First-principles data

According to MEAM (force field), B19 PtV (at 5 GPa) has a volume of 13.8 Å³ per atom. When PtV (P4/mmm) at ambient pressure is measured, the volume is 14.08 Å³/atom (diffraction). At the r²SCAN level, cubic CuMo<sub>3</sub> in Pm-3n, #223 shows a crystal density of 9.960 g/cm3, a mean nearest-neighbour (NN) spacing of 2.519 angstrom, a lattice parameter along the a axis of 4.893 angstrom and a mean Cu-site bond distance (CN = 12) of 2.735 angstrom. According to GLLB-SC, triclinic C<sub>8</sub>H<sub>26</sub>Al<sub>2</sub>N<sub>4</sub> in P-1, #2 (at 4.5 GPa) has a directionally averaged hole effective mass (harmonic mean) of 3.389 m0. At the HISS level, hexagonal Rh<sub>3</sub>CaGe<sub>2</sub> in P6/mmm, #191 shows a calculated electronic band gap of 0.00 eV. At the SOGGA11 level, orthorhombic ordered Cs<sub>0.5</sub>Rb<sub>0.5</sub>CdSb<sub>0.5</sub>As<sub>0.5</sub> in Imm2, #44 shows a calculated electronic band gap of 0.39 eV. According to HSE, monoclinic Cu<sub>3</sub>Ni<sub>6</sub>Ru<sub>4</sub>Co<sub>2</sub> in C2/m, #12 (ε_[010] = -0.75%, uniaxial) (remark: doubtful: the run may have ended in a false, metastable or unconverged electronic or spin state) has a magnetic moment of 0.69 μB/atom. According to rev-vdW-DF2, hexagonal TaW<sub>3</sub>S<sub>8</sub> in P-6m2, #187 has a volume of 18.3 Å³ per atom. At the EAM (force field) level, trigonal CuNi<sub>2</sub>Co<sub>7</sub> in P3m1, #156 ([0001] axis strained by -3.6%, remaining dimensions unchanged) shows a strain energy per atom of 15.46 meV per atom and a uniaxial stress (+ tensile, − compressive) of -12.71 GPa. At the PET-MAD-S 1.6+D3(BJ) (machine-learned potential) level, rhombohedral Al<sub>5</sub>In<sub>2</sub>Sb<sub>6</sub>As in R3m, #160 shows a volume of 29.6 Å³ per atom. According to r²SCAN, rhombohedral Sc<sub>2</sub>SbSe in R-3m, #166 (-3.6% (11-20) biaxial strain) has a volume of 21.8 Å³ per atom. At the r²SCAN level, rhombohedral Ni<sub>2</sub>Co<sub>7</sub>Y<sub>3</sub> in R-3m, #166 (remark: doubtful) shows a heat of formation of -0.16 eV per atom. At the PET-MAD-S 1.6 (machine-learned potential) level, tetragonal AgLiB<sub>2</sub>S<sub>4</sub> in I-4, #82 (remark: without LO-TO splitting) shows an ω<sub>max</sub>(Γ) of 656 cm-1. According to GGA-PBEsol, monoclinic ordered Ba<sub>0.5</sub>Sr<sub>0.5</sub>Mg<sub>2</sub>O<sub>3</sub> in C2/m, #12 has a calculated minimum direct band gap of 2.474 eV. At the MS0 level, LaRh2O6 in P-31m (+2.4% biaxial strain in the (10-10) plane) shows a magnetic moment of 0.33 μB/atom. According to r²SCAN, hexagonal ordered W<sub>0.8</sub>Mo<sub>0.2</sub>N in P-6m2, #187 (-1% (11-20) biaxial strain) has a volume of 10.1 Å³ per atom. According to r²SCAN, hexagonal Ni<sub>5</sub>Lu in P6/mmm, #191 has an electronic density of states near the Fermi level (within about 0.2 eV) of 0.749 states/eV per atom, a spin polarisation of the electronic states near the Fermi level of -54.21 % and a max. atomic spin moment m<sub>s</sub> of 0.477 μ_B. According to OFR2, trigonal Ga<sub>2</sub>Au<sub>2</sub>Co in P3m1, #156 has a volume of 16.2 Å³ per atom. According to r²SCAN, monoclinic AlIn<sub>5</sub>P<sub>4</sub>Sb<sub>2</sub> in Cm, #8 has a shortest Sb nearest-neighbour distance of 2.633 angstrom and a first-shell Sb bond distance (max.) of 2.831 angstrom. According to PET-OMAD-S (machine-learned potential), In5PAs4 in R-3m has a K<sub>0</sub> of 68 GPa. According to r²SCAN, monoclinic HgPbBaO<sub>2</sub>I<sub>2</sub> in Cm, #8 (remark: doubtful: two programs disagree under PBEsol) has an electron band mass of 0.82 m0. According to GGA-PBEsol, La2HfRh4Ge3 in P-4m2 (+1% biaxial strain in the (100) plane) has a volume of 18.9 Å³ per atom. At the GGA-PBEsol level, orthorhombic Ni<sub>2</sub>Co<sub>3</sub>Mn<sub>3</sub> in Immm, #71 (+2% (100) biaxial strain) shows a magnetic moment of 1.61 μB/atom. According to rev-vdW-DF2, orthorhombic InLuO<sub>3</sub> in Cmc2<sub>1</sub>, #36 has an electron band mass of 0.28 m0. At the HSE level, Li4Ba2SrCaP4 in C2/m (-1.5% uniaxial strain along [100]) shows a calculated electronic band gap of 1.49 eV.